Simulation summary

Pd9Zn9Si2 in P2/m was studied in r2SCAN, where its E_f equals -0.48 eV/atom.
Within r2SCAN+rVV10, Sb7Te in #156 is found to have an E_f of 0.09 eV/atom.
MgGaGeN3 in #156 was studied in r2SCAN, where its E_f equals -0.64 eV/atom.
Within r2SCAN, NiAl2Se in #166 is found to have an E_f of -0.60 eV/atom.
Within r2SCAN, Na4W5S20 in #1 is found to have an E_f of -0.73 eV/atom.
Within PBEsol, NaMg11Hf11TiB48 in #191 is found to have an E_f of -0.56 eV/atom.
Mn2Sc3In2Ti4N8 in #164 was studied in r2SCAN, where its E_f equals -1.56 eV/atom.
Within r2SCAN, MoGeSi in #107 is found to have an E_f of -0.26 eV/atom.
Rh5Ge2Bi in #55 was studied in r2SCAN+rVV10, where its E_f equals -0.25 eV/atom.
Within r2SCAN, LiPt in R-3m is found to have an E_f of -0.64 eV/atom.
WOs2C2 in #194 was studied in r2SCAN, where its E_f equals 0.27 eV/atom.
Ca6HgSn2Te9 in #162 was studied in r2SCAN, where its E_f equals -1.29 eV/atom.
K2CoO3 in #63 was studied in r2SCAN, where its E_f equals -1.47 eV/atom.
Within r2SCAN, Pa3N4Te in #166 is found to have an E_f of -1.90 eV/atom.
SrLa16Au24Al7 in #8 was studied in PBEsol, where its E_f equals -0.75 eV/atom.
CrRuP in #189 was studied in PBEsol, where its E_f equals -0.48 eV/atom.
Within r2SCAN+U+rVV10, WO3 in P21/c is found to have an E_f of -2.19 eV/atom. As measured, WO3 (monoclinic, P21/c) has a formation enthalpy of -842.7 kJ/mol, or -2.184 eV/atom (298 K).
NpCoC in #131 was studied in r2SCAN, where its E_f equals -0.16 eV/atom.
Within HSE06, SrHf(BO3)2 in #148 is found to have an E_f of -3.08 eV/atom.
LaZn3AlTi3O12 in R-3 was studied in r2SCAN, where its E_f equals -2.87 eV/atom.
Na3Dy4CuPd24O32 in #44 was studied in r2SCAN, where its E_f equals -1.23 eV/atom.
Within r2SCAN, Hf2TeO6 in #4 is found to have an E_f of -2.83 eV/atom.
Within r2SCAN+rVV10, Ru2HfSi in #225 is found to have an E_f of -0.85 eV/atom.
crichtonite-type BaMn3Ti18O38 was studied in r2SCAN+U, where its E_f equals -3.18 eV/atom.
Within HSE06, MgGeV2O8 in #12 is found to have an E_f of -2.31 eV/atom.
Within r2SCAN, HfCu3 in #194 is found to have an E_f of -0.08 eV/atom.
La4IrCd6Sn6 in Im-3m was studied in r2SCAN, where its E_f equals -0.54 eV/atom.
Within r2SCAN, Na2In2Te3 in #12 is found to have an E_f of -0.78 eV/atom.
Pt2Al3 in #164 was studied in r2SCAN, where its E_f equals -1.08 eV/atom. When it is measured, the formation enthalpy is -475 kJ/mol (quoted from the de Boer and Pretorius compilations).
NbPtIn in F-43m was studied in r2SCAN, where its E_f equals -0.56 eV/atom.
CsMgSiTe3 in C2/m was studied in r2SCAN+rVV10, where its E_f equals -0.80 eV/atom.
Within r2SCAN, Ba2Zr2Al7Pb in #164 is found to have an E_f of -0.40 eV/atom.